Simulation summary

PBEsol predicts that Pb3 Se4 Sn2 Te1 (R3m, #160) (+6.75% shear strain between [0001] and [1-100]) has a strain energy of 20.17 meV/atom and a shearing stress (τ) of 3.293 GPa. r²SCAN+rVV10 gives Li2HgGeS2Te2 (Fmm2) (remark: doubtful: it includes the strain energy of another functional's geometry) a formation energy per atom of -0.7 eV atom⁻¹. BEEF-vdW gives Au2 K1 P1 Se4 (I222, #23) (at 1.5 GPa) a volume per atom of 28 Å^3/atom. AFQMC predicts that Ca2BiSbO6 (R-3) has an atomization energy per atom of 4.769 eV atom⁻¹. When ZrB2 (P6/mmm) is measured, the volume is 10.18 Å³/atom (diffraction). PET-OMat-S (machine-learned potential) predicts that AlB2-type ZrB2 (P6/mmm, #191) has a volume per atom of 10 Å^3/atom. SevenNet-0 (machine-learned potential) predicts that Ba1 Co2 N2 Pd2 Sr3 (Fmmm, #69) has a volume per atom of 22 Å^3/atom. rMS-RPBEl predicts that HfIrPtNi (Pmmm) (on the lattice of TiIrPtNi) has a DOS within ~0.2 eV of E_F of 0.526 states/eV per atom, an average band velocity magnitude at E_F of 3.644 10⁵ m/s, a spin polarization around the Fermi energy of -25.11 % and a highest spin moment of any atom of 0.390 μB. SCAN predicts that In5GaAs2Sb4 (P3m1) has a calculated bandgap of 0.0 eV. TASK gives Al2 Mg2 S3 Te2 (P-3m1, #164) (at 1.5 GPa) a calculated bandgap of 3.5 eV. HSE06 gives TaNi5 (P-62m) a lowest optical phonon frequency at Γ (imaginary shown as negative) of 129.6 1/cm. OFR2 gives S4 Sr1 (C2/c, #15) (remark: doubtful: it includes the strain energy of another functional's geometry) a formation energy per atom of -0.8 eV atom⁻¹. Experimentally, Mn1 Pt1 (P4/mmm) has a volume of 13.79 Å³/atom (diffraction). r2SCAN predicts that Mn1 Pt1 (Pm-3m, #221) (remark: not the ground state) has a volume per atom of 15 Å^3/atom. TM gives GaB2N2P (I-4m2) a m_h* (harmonic average over directions) of 0.340 m0. LDA predicts that Pd2 Ta1 (Cmcm, #63) has a formation energy per atom of -0.5 eV atom⁻¹. r2SCAN predicts that Ag2 Cu2 Y1 Zn2 (Imm2, #44) has a DOS within ~0.4 eV of E_F of 0.409 states/eV per atom, a frequency of the highest optical mode at Γ in the computed cell of 236.6 1/cm and an E_mix (ref. YCu4Zn2 and YAg4Zn2, both I4/mmm) of 30.69 meV/atom. PBEsol gives Ge2 Nb2 O7 (C2/m, #12) (remark: without LO-TO splitting) an ω_max(Γ) of 780 1/cm.